compound; symmetry; system; measured; functional; result
La3Mg4Rh4; Immm; -; -; r²SCAN; "density 6.47 g/cm³; energy above competing phases 43 meV/atom; cohesive energy 4.23 eV/atom; states at Fermi level 0.42 per eV per atom"
orthorhombic ordered Cs₀.₇₅Li₀.₂₅Pb; Cmcm, no. 63; -; -; r²SCAN; volume 43.1 Å³/atom
rhombohedral Se4 Sn3; R3̄m, no. 166; (0001) slab; -; r2SCAN+rVV10; surface energy 0.17 J/m2
orthorhombic Ba2 Ca1 Rh1; Immm, no. 71; -; -; r²SCAN; "shear modulus 9 GPa; Young's modulus 23 GPa"
CaIr3Ga2; P6/mmm; -; -; r²SCAN; net moment 0.00 μB/atom
AlO(OH); Cmc21; -; volume = 8.16 Å³/atom (diffraction); r2SCAN+rVV10; volume 7.9 Å³/atom
tetragonal Hf1 Mo1 N2; P4/mmm, no. 123; -; -; r²SCAN; energy of formation -1.06 eV/atom
monoclinic Ge1 O6 Si2; C2, no. 5; -; -; AFQMC on the volume (against r2SCAN); correction by AFQMC to the volume -0.9 %
hexagonal Ga1 La1 Ni4; P6̄m2, no. 187; (303̄1) slab, no spin; -; r²SCAN; surface energy 1.65 J/m2
trigonal Cu1 S4 Ta2; P3m1, no. 156; -; -; r2SCAN+rVV10; "shear modulus 40 GPa; Young's modulus 101 GPa"
monoclinic S1 Se1 Zr1; P2₁/m, no. 11; -; -; diffusion Monte Carlo on cohesion (with LDA's fixed nodes, against r2SCAN+rVV10); correction by diffusion Monte Carlo to the cohesive energy -0.09 eV per atom
orthorhombic Cu1 S1 Sb1; Pnma, no. 62; -; -; HSE; "calculated least direct gap 0.65 eV; calculated band gap with spin-orbit coupling 0.53 eV"
monoclinic Al2 Cu2 S1 Te3; C2, no. 5; -; -; HSE; "calculated least direct gap 2.06 eV; calculated band gap with spin-orbit coupling 1.94 eV"
orthorhombic Li2 Mn1 O6 Si2; Fdd2, no. 43; -; -; r2SCAN+U; energy of formation -2.75 eV/atom
orthorhombic Bi2 Hg1 Sn1; Pmmn, no. 59; (001) slab; -; r2SCAN+rVV10; work function 4.32 eV
In2O(PO4); P-1; -; -; r²SCAN; calculated band gap 2.74 eV